{"compound": "TaHf2O5N", "space_group": "P21/c", "system": "ion: Cu, by: interstitial, directions: 1", "method": "HSE06 (on a learned potential's structures, which DFT didn't relax again where its forces were small, with any size correction from that potential's own relaxations, and in HSE06's lattice)", "HSE06 diffusion barrier for interstitial copper along the most favourable path [eV]": 2.46}
{"compound": "Al8Be8Ir16H", "space_group": "Fmm2", "system": "no spin", "method": "r2SCAN", "D_calc [g cm⁻³]": 14.30, "E_coh [eV/atom]": 6.12, "electronic density of states at the Fermi level N(E_F) [per eV per atom]": 0.187}
{"compound": "InAlF6", "space_group": "R-3", "method": "HSE06", "theoretical minimum direct energy gap [eV]": 7.79}
{"compound": "(0001) Nb6As2S7 surface", "space_group": "P-62m", "method": "r2SCAN", "γ_surf [J/m^2]": 0.21}
{"compound": "molybdenum(VI) oxide (MoO3)", "space_group": "P-62m", "method": "r2SCAN", "net spin moment [μB per atom]": 0.00}
{"compound": "epsilon-SnCu3", "space_group": "Cmcm", "method": "r2SCAN", "compression modulus [GPa]": 125, "lab value": "SnCu3 (Pmmn): bulk modulus 113.8 GPa (ultrasonic pulse-echo)"}
{"compound": "half-Heusler SnAuY", "method": "HSE06", "theoretical minimum direct energy gap [eV]": 1.45, "bandgap calculated with spin–orbit coupling (SOC) [eV]": 0.00}
{"compound": "Zn3BiBa5KGe5O21", "space_group": "P21", "method": "r2SCAN", "cell volume per atom [Å^3/atom]": 16.6}
{"compound": "WY2N2", "space_group": "P4/nmm", "method": "r2SCAN", "G [GPa]": 127, "modulus of elasticity in tension [GPa]": 311}
{"compound": "Mo2V2Ni6O17", "space_group": "R32", "method": "r2SCAN+U+rVV10", "D_calc [g cm⁻³]": 5.07}
{"compound": "(001) MgB2C2 surface", "space_group": "P2221", "method": "PBEsol", "remark": "may be polar", "γ_surf [J/m^2]": 1.55}
{"compound": "Ba15V32O128As2Se15", "space_group": "Pm", "method": "r2SCAN", "energy relative to the most stable decomposition products [meV atom⁻¹]": 12}
{"compound": "Heusler GaTaCo2", "method": "r2SCAN", "G [GPa]": 107, "modulus of elasticity in tension [GPa]": 276}
{"compound": "Ti7Ga4B8", "space_group": "P-6m2", "system": "(0001) surface", "method": "r2SCAN", "workfunction [eV]": 4.60}
{"compound": "Mo3Ta3S2", "space_group": "P4mm", "system": "no spin", "method": "r2SCAN+rVV10", "theoretical VBM–CBM gap [eV]": 0.00}
{"compound": "Hf2SiC", "space_group": "P63/mmc", "system": "(10-11) surface", "method": "r2SCAN", "γ_surf [J/m^2]": 2.09}